Crystal & Space group & Case & Theory & Remark & Result & experiment \\
\hline
Al4P2AsSb & Pmm2 & - & LDA & - & directionally averaged hole effective mass (harmonic mean) 0.359 m_0; largest normal-mode wavenumber at the simulation cell's Brillouin-zone center 407.2 cm^-1 & - \\
trigonal ordered Hg$_{0.25}$Zn$_{0.75}$S & P3m1 & - & GGA-PBEsol & doubtful: two programs disagree under PBEsol & lattice thermal conductivity parallel to c (300 K) 1.912 W/mK; direction-averaged lattice contribution to the thermal conductivity at 300 K with every element isotopically pure 4.111 W/mK & - \\
tetragonal LaCoIrGe$_{2}$ & I$\bar{4}$m2 & - & GGA-PBEsol & without LO-TO splitting & top zone-centre optical mode 269 cm^-1 & - \\
tetragonal ordered Ga$_{0.8}$Al$_{0.2}$Sb & I$\bar{4}$ & - & mTASK & - & CBM effective mass 0.06 m_0 & - \\
trigonal TiSn$_{2}$O$_{6}$ & P$\bar{3}$1m & on the lattice of ZrSn2O6 & r²SCAN & without LO-TO splitting & top zone-centre optical mode 629 cm^-1 & - \\
In3N2As & P63mc & - & r²SCAN & - & formation energy per atom 0.0 eV atom⁻¹ & - \\
A15 niobium-tin & - & +0.8% uniaxial strain along [001] & r2SCAN+D3(BJ)-ATM & - & V/N 18 Å^3/atom & unstrained Nb3Sn (Pm-3n): volume = 18.42 Å³/atom (diffraction) \\
monoclinic BiSbS$_{2}$Te & Cm & - & r2SCAN+D3(BJ) & - & V/N 28 Å^3/atom & - \\
tetragonal ordered La$_{2}$YSn$_{0.5}$Si$_{0.5}$C & I4/mmm & - & HSE & doubtful: the cell and its end members may not have kept one structure & ΔH$_{mix}$ relative to Y$_{6}$SnSiC$_{2}$ (Fm$\bar{3}$m) and La$_{6}$SnSiC$_{2}$ (Fm$\bar{3}$m) 29.67 meV/atom & - \\
tetragonal Y$_{2}$Lu$_{2}$O & P4/mmm & - & HSE & - & electronic density of states near the Fermi level (within about 0.2 eV) 0.940 states/eV per atom & - \\
TiSi3C4 & Amm2 & - & GGA-PBEsol & - & Voigt–Reuss–Hill shear modulus 113.4 GPa; Hill Young's modulus E$_{H}$ 286.9 GPa; ν$_{H}$ 0.265; v$_{L}$ (polycrystal) 10.20 km/s; polycrystalline transverse sound velocity 5.767 km/s & - \\
monoclinic Ga$_{2}$Se$_{2}$S$_{3}$ & C2/m & - & rVV10 & - & directionally averaged hole effective mass (harmonic mean) 0.337 m_0; Voigt–Reuss–Hill shear modulus 14.36 GPa; Hill Young's modulus E$_{H}$ 36.27 GPa; largest normal-mode wavenumber at the simulation cell's Brillouin-zone center 332.6 cm^-1; ν$_{H}$ 0.263 & - \\
orthorhombic SnGeSi & Imm2 & - & LDA & - & electronic density of states near the Fermi level (within about 0.2 eV) 0.466 states/eV per atom; Fermi-surface average of v$_{F}$ 10.23 10⁵ m/s & - \\
ZrRhP & F-43m & - & HSE & - & computed band gap E$_{g}$ 1.9 eV & - \\
cubic LiNbRhGa & F$\bar{4}$3m & - & r²SCAN & - & computed band gap E$_{g}$ 0.6 eV & - \\
cubic Ni$_{2}$SnO$_{4}$ & Fd$\bar{3}$m & - & r²SCAN & not the ground state & V/N 11 Å^3/atom & - \\